{"compound": "Ti2PtAl3", "space_group": "P63/mmc", "method": "GAM", "density of states within about 0.4 eV of the Fermi level [states/eV per atom]": 0.980, "largest spin moment on one atom [μB]": 0.000}
{"compound": "CO2", "space_group": "P42/mnm", "experiment": "CO2 (Pa-3): volume 14.82 Å³/atom (150 K, diffraction)", "method": "PET-MAD-S 1.6+D3(BJ) (machine-learned potential)", "volume [Å³/atom]": 14.2}
{"compound": "CsO2Cl", "space_group": "Cmcm", "system": "under biaxial strain of +3% in the (100) plane, other dimensions fixed", "method": "r2SCAN0", "calculated band gap [eV]": 5.32}
{"compound": "FeMoB2", "space_group": "Amm2", "method": "mBEEF", "volume [Å³/atom]": 9.2}
{"compound": "ZrMo2O8", "space_group": "P-3m1", "system": "+2% uniaxial strain parallel to [11-20]", "method": "DD-RSH-CAM", "remark": "doubtful: the cells may differ in a second way, such as a distortion that only some of them made, so their differences needn't come from the stated change", "calculated band gap [eV]": 5.43}
{"compound": "In6AlSb7", "space_group": "R3m", "system": "[0001] axis strained by +2%, remaining dimensions unchanged", "method": "r2SCAN", "remark": "doubtful: the gap is so narrow that the bands may be crossed or inverted", "calculated band gap [eV]": 0.05}
{"compound": "C3H6NSb", "space_group": "C2/c", "system": "at 4 GPa", "experiment": "C3H6NSb (C2/c) at ambient pressure: volume 12.48 Å³/atom (173 K, diffraction)", "method": "r2SCAN+D3(BJ)", "volume [Å³/atom]": 9.6}
{"compound": "Sr2BiNbO6", "space_group": "C2/m", "method": "PBEsol", "hole mass (harmonic mean over directions) [m_e]": 0.457, "shear modulus (Hill average) [GPa]": 50.90, "Young's modulus (Hill average) [GPa]": 135.6, "Poisson's ratio (Hill average)": 0.332, "longitudinal speed of sound in a polycrystal [km/s]": 5.577}
{"compound": "WMo6", "space_group": "C2/m", "system": "under biaxial strain of +1.6% in the (001) plane, other dimensions fixed", "method": "r2SCAN", "mean distance to the nearest neighbour [Å]": 2.737, "shortest distance from W to its first shell of neighbours [Å]": 2.737, "longest distance from W to its first shell of neighbours [Å]": 2.776}
{"compound": "C14H24Si2", "space_group": "C2/m", "method": "HSE06+D3", "longest distance from C to its first shell of neighbours [Å]": 1.218}
{"compound": "Mo10B4AsP", "space_group": "I422", "system": "+1% uniaxial strain parallel to [100]", "method": "HSE06", "density of states within about 0.4 eV of the Fermi level [states/eV per atom]": 0.530, "energy relative to the unstrained cell [meV/atom]": 1.350, "uniaxial stress, positive in tension [GPa]": 3.324}
{"compound": "Ta2Mo3", "space_group": "C2/m", "method": "r2SCAN", "volume [Å³/atom]": 16.5}
{"compound": "NdIrAs", "space_group": "I41md", "system": "on the lattice of NdIrP", "method": "PBEsol", "mean distance to the nearest neighbour [Å]": 2.577, "mean distance from the As site to its 3 nearest neighbours [Å]": 2.340}
{"compound": "RbCuC2", "space_group": "P4/mmm", "method": "rSCAN", "calculated smallest direct gap [eV]": 2.093}
{"compound": "CsLaCdTe3", "space_group": "Cmcm", "system": "+1.5% uniaxial strain along [100], other dimensions held", "method": "r2SCAN", "calculated smallest direct gap [eV]": 2.155}
{"compound": "WAlO4", "space_group": "Immm", "method": "WC", "density of states within about 0.4 eV of the Fermi level [states/eV per atom]": 0.346}
{"compound": "Ga3AlBN5", "space_group": "R3m", "method": "r2SCAN", "calculated smallest direct gap [eV]": 2.921}
{"compound": "Mg2Cd3ZnO6", "space_group": "P2/m", "system": "-0.5% uniaxial strain along [010]", "method": "r2SCAN", "energy relative to the unstrained cell [meV/atom]": 0.198, "uniaxial stress, positive in tension [GPa]": -0.914}
{"compound": "WCu4", "space_group": "R-3m", "system": "lattice parameters set to WPd4 values", "method": "EAM (force field)", "elastic constant C44 [GPa]": 11.07, "Poisson's ratio (Hill average)": 0.385, "longitudinal speed of sound in a polycrystal [km/s]": 3.163, "transverse speed of sound in a polycrystal [km/s]": 1.370, "elastic Debye temperature [K]": 184.8}
{"compound": "MnTiSb2", "space_group": "P-3m1", "system": "↑↑ spin arrangement", "method": "PBEsol", "calculated band gap [eV]": 0.00}
{"compound": "TlGaF6", "space_group": "R-3", "system": "lattice parameters set to InGaF6 values", "method": "DD-r2SCANH", "calculated band gap [eV]": 7.27}
{"compound": "6H-SiC", "system": "P63mc starting geometry", "experiment": "volume 10.36 Å³/atom (6-layer polytype, diffraction)", "method": "LDA", "volume [Å³/atom]": 10.2}
{"compound": "Ta2MnPd9", "space_group": "I4/mmm", "system": "-2.4% uniaxial strain parallel to [100]", "method": "HSE06", "remark": "not the ground state", "volume [Å³/atom]": 14.9}
{"compound": "C14H4I6N4", "space_group": "P-1", "method": "optPBE-vdW", "volume [Å³/atom]": 19.2}